First-principles data

At the rVV10 level, a two-dimensional crystal of MnPdO4 (C2/m, monoclinic) (N = 2 layers) (remark: not the ground state) shows an ionisation energy of 7.72 eV. At the r2SCAN level, the CdSnS2(11-20) surface (P63mc, hexagonal) (4.0 Å thick) shows an ionisation energy of 5.48 eV. According to r2SCAN, the Si2GeSn(100) surface (P2/m, monoclinic) (film thickness: 20.0 Å, termination: H) has an ionisation energy of 4.21 eV. At the r2SCAN level, the InGa4Sb5(100) surface (Imm2, orthorhombic) (4.4 Å thick) shows an ionisation energy of 5.03 eV. According to mBEEF, the SnSe(110) surface (I4/m, tetragonal) (12.1 Å thick) has an ionisation energy of 5.55 eV. Measurements on SnSe (orthorhombic (GeS-type, Pnma)) find an ionisation energy of 4.92 eV ((100) face, XPS secondary cut-off). According to PBEsol+D3(BJ), a two-dimensional crystal of BiSbTe2Se has an ionisation energy of 5.34 eV. At the HSE06 level, the WVO4(010) surface (Pbcn, orthorhombic) (11.0 Å thick) (remark: not the ground state) shows an ionisation energy of 5.78 eV. At the r²SCAN+D3(BJ) level, the (001) surface of Hf2TiO6 (P42/mnm) (9.4 Å film) shows an ionisation energy of 5.52 eV. According to r2SCAN, the LiTl2TiCl6(10-10) surface (P-3m1, trigonal) (11.9 Å thick) has an ionisation energy of 4.71 eV. At the PBEsol level, the RbAlPH(11-20) surface (P63mc, hexagonal) (7.9 Å thick) shows an ionisation energy of 3.67 eV. At the r2SCAN level, the (110) surface of GaNbO4 (Pnc2) (8.5 Å film) shows an ionisation energy of 8.53 eV. At the HSE06 level, a (001) surface slab of NbGaF6 (with a thickness of about 13 Å, orientation given in the ordered crystal's own axes) shows an ionisation energy of 7.91 eV.